First-principles data

In2 Mn1 Sr1 (space group P4/nmm) by DFT (PBEsol) -> average volume per atom 27.4 Å^3/atom
Ge1 Hf1 O8 Si2 (space group P3m1) by DFT (PBEsol) -> average volume per atom 20.7 Å^3/atom
α-ZrSi (space group Pnma) by DFT (PBEsol) -> average volume per atom 17.3 Å^3/atom [observed: volume 17.41 Å³/atom (diffraction)]
CuPt-ordered GaP0.5As0.5, +2.4% strain applied along the [0001] axis by PET-OMat-S (machine-learned potential) -> average volume per atom 22.7 Å^3/atom
Cl7 Ga4 (space group R-3m) by DFT (PBEsol) -> average volume per atom 25.8 Å^3/atom
ordered In0.5Ga1.5O3 (space group R3) by GFN1-xTB (tight binding) -> average volume per atom 11.1 Å^3/atom
cubic PbZrO3 (space group Pm-3m), at 2 GPa by DFT (PBEsol) -> average volume per atom 14.1 Å^3/atom [observed: PbZrO3 (Pbam) at ambient pressure: volume 14.27 Å³/atom (100 K, diffraction)]
O2 Si1 (space group C2221) by r2SCAN meta-GGA -> average volume per atom 14.9 Å^3/atom [observed: volume 15.08 Å³/atom (diffraction)]
KBiTi2O6 (space group Amm2) by MACE-MPA-0 (machine-learned potential) -> average volume per atom 12.7 Å^3/atom
Al1 Ga1 In1 P3 (space group Imm2) by DFT (PBEsol) -> average volume per atom 21.8 Å^3/atom
InGa3TeSe3 (space group P3m1) by PET-OMat-S+D3(BJ) (machine-learned potential) -> average volume per atom 27.0 Å^3/atom
Co1 Ni1 Sn4 (space group R-3m) by PET-OMat-S (machine-learned potential) -> average volume per atom 20.1 Å^3/atom
Cr2 Ge6 Mo1 (space group C222) by PET-OMat-S (machine-learned potential) -> average volume per atom 14.6 Å^3/atom
Hf2ZrWC4 (space group C2/m), -0.5% biaxial strain in the (100) plane by SevenNet-l3i5 (machine-learned potential) -> average volume per atom 12.1 Å^3/atom
In2PSb (space group R3m), at 8 GPa by r2SCAN meta-GGA -> average volume per atom 27.0 Å^3/atom
cotunnite-type SrH2, -1.2% isotropic strain within the (001) plane by SevenNet-0 (machine-learned potential) -> average volume per atom 14.7 Å^3/atom [observed: unstrained SrH2 (Pnma): volume 14.93 Å³/atom (293 K, diffraction)]
Co1 Fe1 N2 (space group P-4m2), +1.6% isotropic strain within the (001) plane by DFT (PBE) -> average volume per atom 9.6 Å^3/atom
A15 Nb3Pt, at 2 gigapascals by LAK -> average volume per atom 18.0 Å^3/atom [observed: Nb3Pt (Pm-3n) at ambient pressure: volume 17.13 Å³/atom (diffraction)]
O4 Sn1 Ti1 (space group P-3m1) by SevenNet-0 (machine-learned potential) -> average volume per atom 27.2 Å^3/atom
orthorhombic Ti3Sn, +1% strain applied along the [010] axis by DFT (PBEsol) -> average volume per atom 17.4 Å^3/atom
Cu1 P1 Sr1 (space group P63/mmc) by PET-OMat-S (machine-learned potential) -> average volume per atom 21.0 Å^3/atom
Cr1 Mg1 O4 V1 (space group Imma) by DFT (PBEsol) -> average volume per atom 10.3 Å^3/atom
C1 Fe6 Ga2 (space group P4/mmm), -1.2% isotropic strain within the (100) plane by DFT (PBEsol) -> average volume per atom 10.8 Å^3/atom
Li4TiO4 (space group Cmcm), -1% uniaxial strain along [001] by PET-OMat-S+D3(BJ) (machine-learned potential) -> average volume per atom 9.7 Å^3/atom